First-principles data

With PBEsol, we obtain for Y₆AgIn₅ [Cmmm, no. 65] a cell volume per atom of 25.1 Å3/atom.
With MACE-MPA-0 (machine-learned potential), we obtain for PbCdSn4S6 [P2/m] (at 8 GPa) a cell volume per atom of 22.1 Å3/atom.
With PBEsol, we obtain for Ag₄ScGaB₂S₈ [C2, no. 5] a cell volume per atom of 18.8 Å3/atom.
With SevenNet-0 (machine-learned potential), we obtain for Ba₂CaRuSe₆ [I4/m, no. 87] (-1.2% isotropic strain within the (001) plane) a cell volume per atom of 27.8 Å3/atom.
Measurements on Sc2O3 (Ia-3) at ambient pressure find a volume of 11.92 Å³/atom (diffraction). Calculations on monoclinic Sc₂O₃ (P = 1.5 GPa) with rigid-ion Morse (force field) yield a cell volume per atom of 11.5 Å3/atom.
As measured, unstrained PtMn (P4/mmm) has a volume of 14.66 Å³/atom (diffraction). With PBEsol, we obtain for PtMn [P4/mmm] (+2.25% uniaxial strain along [100]) a cell volume per atom of 14.1 Å3/atom.
Calculations on SrVSb2 [R-3m] with r²SCAN yield a cell volume per atom of 28.0 Å3/atom.
Calculations on TlSbF₈ [Amm2, no. 38] with WC (remark: doubtful: it relaxed to a cell whose proportions differ from the given one's by over 8%) yield a cell volume per atom of 13.8 Å3/atom.
Calculations on Ti5Pd2NiSi8 [Pm] (-1% biaxial strain in the (001) plane) with PBEsol yield a cell volume per atom of 14.0 Å3/atom.
Calculations on MnPdP [Pmmn, no. 59] (spin-parallel state) with LDA yield a cell volume per atom of 12.6 Å3/atom.
With PET-OMat-S (machine-learned potential), we obtain for AgCuIn₂ [P6̄m2, no. 187] a cell volume per atom of 19.8 Å3/atom.
With HSE06, we obtain for Ca₄Hf₃TiO₁₁ [Pm, no. 6] a cell volume per atom of 13.3 Å3/atom.
Calculations on ordered Hf₀.₅Zr₀.₅V₃Ge₂ [Amm2, no. 38] with r²SCAN yield a cell volume per atom of 15.4 Å3/atom.
Calculations on TiPt₂Al [P4/mmm, no. 123] (-2% isotropic strain within the (001) plane) with SCAN yield a cell volume per atom of 14.1 Å3/atom.
Calculations on ZnCd3Ta2Pd18 [I4mm] with HSE06 yield a cell volume per atom of 15.5 Å3/atom.
With PBEsol, we obtain for ordered Cd₀.₄Hg₀.₆S₀.₄Se₀.₆ [Cm, no. 8] (-3.6% isotropic strain within the (100) plane) a cell volume per atom of 26.4 Å3/atom.